DFT results

1. anti-K2NiF4-type Ca4P2O: PBE theoretical density 2.574 g/cm^3, average nearest-neighbour interatomic distance 2.536 angstrom, unit-cell parameter a 4.512 angstrom, lattice parameter c 15.10 angstrom, mean bond length between the P site and its 9 nearest neighbours 3.116 angstrom [expt.: a = 4.497 Å]
2. Ru3PtPdNi (Pmm2, #25), (001) in-plane biaxial strain of +2%: PBE cell volume per atom 14.2 Å³ per atom
3. ordered Al0.75In0.25N (Cm, #8), +0.75% uniaxial deformation along [010]: PBEsol cell volume per atom 11.7 Å³ per atom
4. VFe2Al (Fm-3m): WC cell volume per atom 11.3 Å³ per atom
5. YSc2Al3N6 (C2/m), +1% biaxial strain in the (001) plane: PET-OMAD-S (machine-learned potential) total energy per atom referenced to zero strain 2.900 meV atom⁻¹, avg. in-plane stress (+ = tension) 4.378 GPa
6. MoAl5 (P6_322, #182): PBE ΔHf -0.25 eV atom⁻¹
7. ZnFe2Se4 (Fd-3m, #227): WC (remark: not the ground state) net magnetization 0.29 Bohr magnetons per atom
8. In3NPAs (Imm2, #44): PBEsol Debye temperature derived from elastic moduli 272.6 K
9. cubic PbZrO3 (Pm-3m), started as Pm-3m: PBE computed min. direct gap 2.460 eV
10. ordered In0.5Ga0.25Al0.25As (Fmm2, #42): PET-OMat-S+D3(BJ) (machine-learned potential) cell volume per atom 25.5 Å³ per atom
11. TaMoS2Se2, sheet, +1% biaxial strain in its plane: PBEsol average nearest-neighbour interatomic distance 2.456 angstrom, z_max − z_min of the atomic positions 3.281 angstrom, minimum first-shell distance around Ta 2.442 angstrom, maximum first-shell bond length around tantalum 2.592 angstrom
12. PbSbS2Br (C2/m), +2% uniaxial strain along [100]: PBEsol maximum first-shell bond length around lead 2.979 angstrom, mean strain normal to the load axis -0.588 %
13. Mo6MnSe8 (R-3, #148): PBE (remark: doubtful) average DOS within approximately ±0.4 eV of the Fermi level 0.437 states/eV per atom, near-EF spin polarization 14.19 %
14. Cd2AsH (P4/mmm): PET-OMAD-S (machine-learned potential) ΔHf 0.17 eV atom⁻¹
15. NaYF4 (R-3m, #166): GLLB-SC computed min. direct gap 12.57 eV
16. CSi9 (R3m, #160): PBEsol theoretical density 2.430 g/cm^3, average nearest-neighbour interatomic distance 2.214 angstrom, unit-cell parameter a 3.701 angstrom, lattice parameter c 45.77 angstrom, mean bond length between the C site and its 4 nearest neighbours 2.130 angstrom
17. MnFePt2 (P4/mmm, #123): SCAN (remark: not the ground state; doubtful: it includes the strain energy of another functional's geometry) ΔHf -0.56 eV atom⁻¹
18. GeSiN2O (Cm, #8), (100) in-plane biaxial strain of -2.4%: PET-MAD-S 1.6+D3(BJ) (machine-learned potential) cell volume per atom 12.1 Å³ per atom
19. NiAs-type CrSb: WC average DOS within approximately ±0.2 eV of the Fermi level 0.574 states/eV per atom, mean carrier speed at the Fermi energy 4.576 10⁵ m/s, near-EF spin polarization 31.18 %, largest local spin magnetic moment μ_spin 2.826 Bohr magnetons [expt.: ordered moment 2.7 μB (hexagonal, for Cr, neutron diffraction)]
20. IrAgCuIn (Pmmm, #47), (001) in-plane biaxial strain of -2.25%: WC average DOS within approximately ±0.2 eV of the Fermi level 0.268 states/eV per atom, mean carrier speed at the Fermi energy 6.713 10⁵ m/s
21. trigonal In2S3 (P-3m1, #164): PBE+D3(BJ) (remark: without LO-TO splitting) highest Γ-point phonon frequency 291 cm⁻¹ [expt.: In2S3 (beta, I41/amd): highest zone-centre phonon 368 cm⁻¹ (300 K, Raman)]
22. Sr2BiTaO6 (Amm2, #38), (010) in-plane biaxial strain of +1%: PBEsol total energy per atom referenced to zero strain 0.711 meV atom⁻¹, avg. in-plane stress (+ = tension) 0.868 GPa
23. In2PAs (Ima2): optB88-vdW energy difference ΔE with respect to the R3m ordered configuration -0.612 meV atom⁻¹
24. ordered Ge1.5Si1.5N4 (Pm, #6), (100) in-plane biaxial strain of +1.5%: HSE06@PBE computed bandgap energy 4.57 eV